| crystal | space group | theory | remark | mean atomic volume [Å³ per atom] | measured |
|---|---|---|---|---|---|
| MgZn<sub>2</sub>Si<sub>3</sub>N<sub>6</sub> | Cm | PET-OMat-S+D3(BJ) (machine-learned potential) | - | 10.6 | - |
| BiSbTe<sub>3</sub> | R-3m | SevenNet-0+D3(BJ) (machine-learned potential) | - | 32.4 | - |
| silicon carbide (SiC) | Pmma | non-SCC DFTB (tight binding) | - | 11.2 | SiC (R3m): volume 10.36 Å³/atom (diffraction) |
| WSnO<sub>4</sub> | Cmmm | PET-OMat-S (machine-learned potential) | doubtful: it relaxed to a cell whose proportions differ from the given one's by over 8% | 12.5 | WSnO4 (Pnna): volume 13.65 Å³/atom (diffraction) |